Calculated properties

DFT (PBEsol) run on MoPt2-type VPt2 finished: unit-cell parameter a = 2.708 angstrom, b-axis length = 3.781 angstrom, cell parameter along the c axis = 8.301 angstrom, mass density = 17.24 g/cm³, mean nearest-neighbour distance = 2.673 angstrom [measured: a = 2.724 Å (X-ray powder diffraction, on the paper's own axes)]
DFT (PBEsol) run on HfTa2C3 (P-3m1) finished: unit-cell parameter a = 3.175 angstrom, cell parameter along the c axis = 7.779 angstrom, mass density = 14.09 g/cm³, mean nearest-neighbour distance = 2.237 angstrom
DFT (PBEsol) run on RhO2 (No. 136), at a pressure of 6 GPa finished: unit-cell parameter a = 4.427 angstrom, cell parameter along the c axis = 3.066 angstrom, mass density = 7.455 g/cm³, mean nearest-neighbour distance = 1.923 angstrom, d_min(Rh–first shell) = 1.923 angstrom, longest Rh–X distance (X = first-shell neighbor) = 1.952 angstrom [measured: RhO2 (P42/mnm) at ambient pressure: a = 4.487, c = 3.089 Å (powder X-ray diffraction); RhO2 (tetragonal, P42/mnm) at ambient pressure: density 7.2 g/cm³ (298 K)]
DFT (PBEsol) run on hexagonal VB2, at a pressure of 15 GPa finished: unit-cell parameter a = 2.941 angstrom, cell parameter along the c axis = 2.929 angstrom, mass density = 5.489 g/cm³, mean nearest-neighbour distance = 1.880 angstrom, d_min(V–first shell) = 2.243 angstrom, longest V–X distance (X = first-shell neighbor) = 2.243 angstrom [measured: VB2 (P6/mmm) at ambient pressure: density 5.05 g/cm³; VB2 (hexagonal, P6/mmm) at ambient pressure: a = 3, c = 3.1 Å]
DFT (PBEsol) run on GaAlN2 (P4/mmm) finished: unit-cell parameter a = 2.928 angstrom, cell parameter along the c axis = 4.145 angstrom, mass density = 5.826 g/cm³, mean nearest-neighbour distance = 2.071 angstrom, d_min(Ga–first shell) = 2.071 angstrom, longest Ga–X distance (X = first-shell neighbor) = 2.073 angstrom
DFT (PBEsol) run on zinc-blende BAs finished: unit-cell parameter a = 4.778 angstrom, mass density = 5.221 g/cm³, mean nearest-neighbour distance = 2.069 angstrom, d_min(B–first shell) = 2.069 angstrom, longest B–X distance (X = first-shell neighbor) = 2.069 angstrom [measured: a = 4.777 Å (cubic, 298 K), density 5.22 g/cm³]
DFT (PBEsol) run on rock-salt NaF finished: unit-cell parameter a = 4.628 angstrom, mass density = 2.814 g/cm³, mean nearest-neighbour distance = 2.314 angstrom, mean nearest-neighbour (NN) distance of sodium for a coordination number of 6 = 2.314 angstrom [measured: a = 4.62 Å (298 K), density 2.79 g/cm³ (villiaumite, cubic)]
DFT (PBEsol) run on Al2PAs (No. 115) finished: unit-cell parameter a = 3.941 angstrom, cell parameter along the c axis = 5.570 angstrom, mass density = 3.069 g/cm³, mean nearest-neighbour distance = 2.399 angstrom, d_min(As–first shell) = 2.441 angstrom, longest As–X distance (X = first-shell neighbor) = 2.441 angstrom
DFT (PBEsol) run on hexagonal close-packed Mg (remark: doubtful: the k-mesh, or the interpolation on it, may be too coarse) finished: unit-cell parameter a = 3.169 angstrom, cell parameter along the c axis = 5.171 angstrom [measured: a = 3.21, c = 5.21 Å (hcp, 298 K)]
DFT (PBEsol) run on Li2CuSb (No. 216), -2% [111] uniaxial strain finished: unit-cell parameter a = 6.221 angstrom, mass density = 5.498 g/cm³, mean nearest-neighbour distance = 2.648 angstrom, d_min(Cu–first shell) = 2.645 angstrom, longest Cu–X distance (X = first-shell neighbor) = 2.710 angstrom, ⟨ε_⊥⟩ = 0.195 %
DFT (PBEsol) run on bcc Rb, at a pressure of 6 GPa finished: unit-cell parameter a = 4.469 angstrom, mass density = 3.180 g/cm³, mean nearest-neighbour distance = 3.870 angstrom, d_min(Rb–first shell) = 3.870 angstrom, longest Rb–X distance (X = first-shell neighbor) = 3.870 angstrom, volumetric strain = -48.35 % [measured: Rb (bcc, Im-3m) at ambient pressure: a = 5.63 Å; Rb (cubic, Im-3m) at ambient pressure: density 1.53 g/cm³]
DFT (PBEsol) run on GaBP2 (P3m1), -1% biaxial strain in the (0001) plane finished: unit-cell parameter a = 3.452 angstrom, cell parameter along the c axis = 5.924 angstrom, mass density = 3.870 g/cm³, mean nearest-neighbour distance = 2.066 angstrom, d_min(Ga–first shell) = 2.238 angstrom, longest Ga–X distance (X = first-shell neighbor) = 2.330 angstrom
DFT (PBEsol) run on delafossite AgInO2, ε_biax = +1% in the (0001) plane finished: unit-cell parameter a = 3.307 angstrom, cell parameter along the c axis = 18.73 angstrom, mass density = 7.153 g/cm³, mean nearest-neighbour distance = 2.094 angstrom, d_min(Ag–first shell) = 2.065 angstrom, longest Ag–X distance (X = first-shell neighbor) = 2.065 angstrom [measured: unstrained AgInO2 (3-layer polytype, R-3m): a = 3.277, c = 18.887 Å (powder XRD)]
r2SCAN meta-GGA run on KNa2CuO2 (No. 107), at a pressure of 4 GPa finished: unit-cell parameter a = 4.491 angstrom, cell parameter along the c axis = 8.948 angstrom, mass density = 3.324 g/cm³, mean nearest-neighbour distance = 2.101 angstrom, d_min(O–first shell) = 1.773 angstrom, longest O–X distance (X = first-shell neighbor) = 1.773 angstrom
DFT (PBEsol) run on Na2O (Fm-3m) finished: unit-cell parameter a = 5.529 angstrom, mass density = 2.436 g/cm³, mean nearest-neighbour distance = 2.394 angstrom [measured: a = 5.55 Å (295 K), density 2.395 g/cm³]
DFT (PBEsol) run on L12 AuCu3 (Pm-3m) finished: unit-cell parameter a = 3.709 angstrom, mass density = 12.62 g/cm³, mean nearest-neighbour distance = 2.623 angstrom, d_min(Cu–first shell) = 2.623 angstrom, longest Cu–X distance (X = first-shell neighbor) = 2.623 angstrom [measured: a = 3.75 Å (L1_2)]
DFT (PBEsol) run on cubic ZrN finished: unit-cell parameter a = 4.552 angstrom, mass density = 7.411 g/cm³, mean nearest-neighbour distance = 2.276 angstrom, mean nearest-neighbour (NN) distance of zirconium for a coordination number of 6 = 2.276 angstrom [measured: a = 4.567 Å (NaCl type), density 7.09 g/cm³ (fcc)]
DFT (PBEsol) run on cristobalite-type BPO4, at a pressure of 3 GPa finished: unit-cell parameter a = 4.277 angstrom, cell parameter along the c axis = 6.653 angstrom, mass density = 2.887 g/cm³, mean nearest-neighbour distance = 1.474 angstrom, d_min(P–first shell) = 1.536 angstrom, longest P–X distance (X = first-shell neighbor) = 1.536 angstrom [measured: BPO4 (H0_7, I-4) at ambient pressure: a = 4.341, c = 6.653 Å; BPO4 (high-cristobalite type, I-4) at ambient pressure: density 2.76 g/cm³ (flotation)]
DFT (PBEsol) run on LuBi2O4Cl (No. 123) finished: unit-cell parameter a = 3.821 angstrom, cell parameter along the c axis = 8.805 angstrom, mass density = 8.943 g/cm³, mean nearest-neighbour distance = 2.373 angstrom [measured: a = 3.823, c = 8.856 Å (powder X-ray diffraction)]
DFT (PBEsol) run on NaZnAs (P4/nmm), -0.75% biaxial strain in the (001) plane finished: unit-cell parameter a = 4.092 angstrom, cell parameter along the c axis = 7.075 angstrom, mass density = 4.577 g/cm³, mean nearest-neighbour distance = 2.723 angstrom, d_min(As–first shell) = 2.563 angstrom, longest As–X distance (X = first-shell neighbor) = 2.563 angstrom [measured: unstrained NaZnAs (P4/nmm): a = 4.176 Å]
DFT (PBEsol) run on ScInN2 (No. 156), ε_biax = -1% in the (0001) plane finished: unit-cell parameter a = 3.498 angstrom, cell parameter along the c axis = 5.528 angstrom, mass density = 5.323 g/cm³, mean nearest-neighbour distance = 2.103 angstrom, d_min(Sc–first shell) = 2.088 angstrom, longest Sc–X distance (X = first-shell neighbor) = 2.093 angstrom
DFT (PBEsol) run on rhombohedral Sb, at a pressure of 2 GPa finished: unit-cell parameter a = 4.280 angstrom, cell parameter along the c axis = 10.81 angstrom, mass density = 7.076 g/cm³, mean nearest-neighbour distance = 2.913 angstrom, d_min(Sb–first shell) = 2.913 angstrom, longest Sb–X distance (X = first-shell neighbor) = 3.218 angstrom [measured: Sb (hexagonal, R-3m) at ambient pressure: density 6.69 g/cm³ (293 K); Sb (trigonal, R-3m) at ambient pressure: a = 4.31 Å]
DFT (PBEsol) run on NiAs-type SnCu (No. 194), at a pressure of 4 GPa finished: unit-cell parameter a = 4.067 angstrom, cell parameter along the c axis = 4.911 angstrom, mass density = 8.604 g/cm³, mean nearest-neighbour distance = 2.553 angstrom, d_min(Sn–first shell) = 2.650 angstrom, longest Sn–X distance (X = first-shell neighbor) = 2.650 angstrom [measured: SnCu (NiAs type, P63/mmc) at ambient pressure: a = 4.198, c = 5.096 Å]
DFT (PBEsol) run on TiAl (I41/amd) finished: unit-cell parameter a = 3.823 angstrom, cell parameter along the c axis = 8.739 angstrom, mass density = 3.893 g/cm³, mean nearest-neighbour distance = 2.703 angstrom [measured: TiAl (P4/mmm): density 3.91 g/cm³]